Computed values

compound & symmetry & system & method & remark & result & experimental value \\
\hline
K2HfSe3 & C2/m & - & r²SCAN+rVV10 & - & bulk modulus B 38 GPa & - \\
Ti5Al2Sn intermetallic & I4/mmm & - & r2SCAN & - & volume 17.0 Å3/atom & - \\
NaAg7Au8F32 (sodium silver gold fluoride) & I422 & - & PBE0 & - & magnetic moment 0.00 μB/atom & - \\
Ag3InCl8 & C2/m & - & r²SCAN+rVV10 & - & crystal elongation from the Wulff construction 1.17; flatness of the Wulff construction 2.11; surface area fraction of the dominant form on the equilibrium crystal shape 46 %; Wulff-averaged surface energy 0.20 J m-2; formation energy at a particle size of 5 nm -0.830 eV atom⁻¹; Wulff shape sphericity Ψ 0.82 & - \\
Na2SrMnV2O8 & P21/c & - & r²SCAN+U & - & volume 13.1 Å3/atom & volume = 13.29 Å³/atom (293 K, diffraction) \\
CaBi4Te7 (calcium bismuth telluride) & P-3m1 & - & optB86b-vdW & - & magnetic moment 0.00 μB/atom & - \\
wurtzite CdTe & - & Ge(Te) defect & r²SCAN+rVV10, against HSE06's band edges & - & donor level below the CBM 1.40 eV; acceptor charge transition level referenced to the VBM 0.71 eV; deepest defect level measured from the nearest band edge 0.71 eV & - \\
Ga16PN15 & Im-3m & - & r²SCANh & - & magnetic moment 0.00 μB/atom & - \\
Ba3SrNb2O9 (barium strontium niobium oxide) & P63/m & (10-14)-oriented surface & r2SCAN & - & ionisation potential from a semi-local functional 5.61 eV; semi-local DFT electron affinity (EA) 1.48 eV & - \\
Ni & Fm-3m & (100) surface & r2SCAN & - & surface energy σ 2.56 J m-2 & Ni (Fm-3m): mean surface energy = 1.94 J/m² (at melting point, in vacuum, zero creep) \\
fluorite-type PtSn2 & Fm-3m & - & LDA & - & calculated band gap 0.00 eV & - \\
Ruddlesden–Popper Sn2Ba3O7 & - & ion: Cu, by: interstitial, directions: 1 & a search for hops corrected in HSE06 (with a learned potential, which alone relaxed some or all structures) & here with no correction for the supercell's size & lowest barrier to long-range interstitial Cu migration with the HSE06 hybrid functional 0.398 eV & - \\